r2SCAN+SOC run on MgAt2 in I-42d, tetragonal finished: enthalpy of formation = -0.80 eV per atom
SCAN run on SiSe2 in I-42d, tetragonal finished: enthalpy of formation = -0.48 eV per atom [experimental value: SiSe2 (phase not stated): formation enthalpy = -177.6 kJ/mol, or -0.6136 eV/atom (single crystal, 298.15 K, fluorine combustion calorimetry)]
MACE-MPA-0 (machine-learned potential) run on B2 RhAl finished: enthalpy of formation = -1.11 eV per atom [experimental value: formation enthalpy = -212.7 kJ/mol (powder, direct synthesis calorimetry)]
r²SCAN run on D022 NbAl3 in I4/mmm finished: enthalpy of formation = -0.49 eV per atom
GGA-PBEsol run on SrCaVO3 in P2/m, monoclinic, superlattice period 1 + 1 (remark: not the ground state) finished: enthalpy of formation = -2.41 eV per atom
MACE-MPA-0 (machine-learned potential) run on Co3Cu in Imm2, orthorhombic finished: enthalpy of formation = 0.11 eV per atom
SevenNet-l3i5 (machine-learned potential) run on Pt4CoNi in P4/mmm, tetragonal, superlattice period 1 + 1 finished: enthalpy of formation = -0.07 eV per atom
GGA-PBEsol run on Nb2SeS in Pmm2, orthorhombic, superlattice period 1 + 1 finished: enthalpy of formation = -0.89 eV per atom
GGA-PBEsol run on Lu3InC in Pm-3m finished: enthalpy of formation = -0.59 eV per atom
HSE run on BaSrMgZnN in Pmmm, orthorhombic, superlattice period 3 + 3 finished: enthalpy of formation = -0.23 eV per atom
OFR2 run on L12 TiAl3 in Pm-3m (remark: doubtful: it includes the strain energy of another functional's geometry) finished: enthalpy of formation = -0.39 eV per atom [experimental value: TiAl3 (I4/mmm): formation enthalpy = -148 kJ/mol (at 298 K, by direct reaction calorimetry)]
r²SCAN run on Co2AlSi2 in P-3m1, trigonal finished: enthalpy of formation = -0.47 eV per atom
HSE run on 3R-CuInO2 finished: enthalpy of formation = -1.22 eV per atom
WC run on TaNbPt2Se6Te2 in P3m1, trigonal, superlattice period 1 + 1 (remark: doubtful: it includes the strain energy of another functional's geometry) finished: enthalpy of formation = -0.48 eV per atom
PET-OMAD-S (machine-learned potential) run on Ca2SnPbAsP in P4mm, tetragonal, superlattice period 1 + 1 finished: enthalpy of formation = -0.70 eV per atom
GGA-PBEsol run on SnS2 in Fd-3m, cubic finished: enthalpy of formation = -0.44 eV per atom [experimental value: SnS2 (P-3m1): formation enthalpy = -150 kJ/mol (298 K, thermochemical tables)]
MACE-MPA-0 (machine-learned potential) run on Sc2BiSb in P3m1, trigonal, superlattice period 4 + 4 finished: enthalpy of formation = -0.81 eV per atom
DFT-LDA run on Zr6MnInBi in P-6, hexagonal (remark: doubtful: it includes the strain energy of another functional's geometry) finished: enthalpy of formation = -0.27 eV per atom
OFR2 run on Sc2NiPd in P4/mmm, 4 + 4 superlattice (remark: doubtful: it includes the strain energy of another functional's geometry) finished: enthalpy of formation = -0.68 eV per atom
MS-B86bl run on Co3Pt in Pmmn, orthorhombic (remark: doubtful: it includes the strain energy of another functional's geometry) finished: enthalpy of formation = -0.12 eV per atom
RPA@r2SCAN run on Ti2Rh in I4/mmm finished: enthalpy of formation = -0.62 eV per atom
DFT-LDA run on TiZnMg2 in P4/mmm (remark: doubtful: it includes the strain energy of another functional's geometry) finished: enthalpy of formation = 0.03 eV per atom
DFT-LDA run on MnPtNi6 in P4/mmm, tetragonal, superlattice period 1 + 1 finished: enthalpy of formation = -0.03 eV per atom
DFT-LDA run on Ti5Cr in P-62m, hexagonal (remark: doubtful: it includes the strain energy of another functional's geometry) finished: enthalpy of formation = 0.23 eV per atom